Q: What does PBEsol+DMFT give for CaMnCr$_4$Se$_8$ (space group F$\bar{4}$3m) ([111] axis strained uniaxially by +0.5%)?
A: The largest persistent d-electron local moment in the paramagnet is 4.797 Bohr magnetons and the max. d-shell μ$_{inst}$ is 4.819 Bohr magnetons.

Task: estimate the r²SCAN result for ε-Cu3Sn (space group Pmmn) (-1.2% biaxial strain in the (010) plane).
Answer: volume 14 Å³ per atom
In the lab, unstrained Cu3Sn (Pmmn) shows a volume of 14.05 Å³/atom (diffraction).

Q: What does r²SCAN give for Ba$_2$TlInBr$_5$Cl (space group P1)?
A: The lowest Γ-point phonon frequency excluding acoustic modes (imaginary reported as negative) is 31.91 cm⁻¹, the mean electronic dielectric constant ε$_∞$ is 3.194 and the long-wavelength index of refraction (isotropic average) is 1.787.

Task: estimate the TM result for Mn$_2$Pb (space group P6$_3$/mmc).
Answer: net magnetization 2.1 μB/atom

Q: What does HSE06 give for KRbLi2I4 (space group Amm2)?
A: The calculated band-gap energy is 4.8 eV.

Task: estimate the HSE06 result for AgNaCdSiS$_4$ (space group I$\bar{4}$).
Answer: volume 23 Å³ per atom

Q: What does WC give for β-MoGe2 (space group I4/mmm) (-3.6% uniaxial strain along [100]) (remark: without LO-TO splitting)?
A: The highest-frequency Γ mode without LO–TO splitting is 272 cm⁻¹.

Q: What does PBEsol+SOC give for Au$_2$CdCe (space group Fm-3m) (remark: doubtful: the average over energy may be far from the value at the Fermi level itself, and can even change the other way)?
A: The N(E) within ~0.2 eV of E$_F$ is 2.005 states/eV per atom.

Task: estimate the r²SCAN result for HP-bismuth oxide (biaxially strained by -0.8% in the (10$\bar{1}$0) plane).
Answer: ε$_s$ 41
In the lab, unstrained Bi2O3 (P21/c) shows a static permittivity of 18.2 (298 K, at 2 MHz).

Task: estimate the PET-OMat-S (machine-learned potential) result for Zr$_6$GaSb (space group Pm$\bar{3}$).
Answer: isotropic shear modulus μ (Hill approximation) 36.42 GPa, Hill Young's modulus E$_H$ 96.90 GPa, elastic constant C$_{11}$ 168.9 GPa, elastic constant C$_{12}$ 58.30 GPa, elastic constant C$_{44}$ 27.37 GPa and Poisson's ratio (Voigt–Reuss–Hill average) 0.330

Task: estimate the GGA-PBEsol result for AuBi3O6 (space group P2/m).
Answer: formation energy from the elements -1.0 eV/atom

Q: What does TASK give for BeCdSi$_2$As$_4$ (space group I$\bar{4}$) (remark: doubtful)?
A: The m$_e$* is 0.34 m₀.

Q: What does DD-r2SCANH give for ilmenite-type magnesium titanate (ε = -4.5% along [0001], all other strain components zero)?
A: The calculated minimum direct band gap is 6.021 eV.
Experimentally, unstrained MgTiO3 (R-3) has a band gap of 3.7 eV (298 K).

Q: What does BEEF-vdW give for SrCaAuAs (space group F$\bar{4}$3m)?
A: The m$_e$* is 0.16 m₀.

Q: What does MACE-MPA-0 (machine-learned potential) give for Pb$_4$CdS$_3$Se$_2$ (space group I4mm) (biaxially strained by +1.5% in the (110) plane)?
A: The lowest Γ-point phonon frequency excluding acoustic modes (imaginary reported as negative) is -55.47 cm⁻¹.

Task: estimate the GGA-PBEsol result for Nb$_2$B$_3$ (space group Imm2).
Answer: N(E) within ~0.2 eV of E$_F$ 0.489 states/eV per atom, free-carrier plasma energy averaged over all directions 4.234 eV and (ρλ)_avg over directions 10.77 10⁻¹⁶ Ω m²

Task: estimate the GGA-PBEsol result for SbB$_3$P$_2$As$_2$ (space group P3m1).
Answer: elastic constant C$_{33}$ 175.8 GPa, elastic constant C$_{44}$ 11.02 GPa and Poisson's ratio (Voigt–Reuss–Hill average) 0.291

Task: estimate the HSE06 result for Hf$_5$FeS$_6$ (space group P$\bar{3}$1m) (remark: not the ground state).
Answer: volume 17 Å³ per atom

Q: What does GGA-PBEsol give for TaMo$_2$ (space group Cmmm)?
A: The electron-phonon coupling constant λ is 0.244 and the electronic mean free path at room temperature is 18.56 nm.

Task: estimate the HSE06 result for K$_2$Li$_2$PbO$_4$ (space group C2/m).
Answer: calculated band-gap energy 3.1 eV

Q: What does LDA give for BaZnGa$_2$Mg (space group I$\bar{4}$m2)?
A: The formation energy from the elements is -0.3 eV/atom.

Task: estimate the PET-OMAD-S (machine-learned potential) result for LaZnSi (space group P$\bar{6}$m2) (biaxially strained by +1% in the (0001) plane).
Answer: lowest Γ-point phonon frequency excluding acoustic modes (imaginary reported as negative) 78.51 cm⁻¹

Q: What does PET-MAD-S 1.6 (machine-learned potential) give for AgCdSn (space group I4mm)?
A: The volume is 22 Å³ per atom.

Q: What does LDA (VWN) give for Hf$_2$ZrSSe$_5$ (space group Cm)?
A: The calculated band-gap energy is 0.4 eV.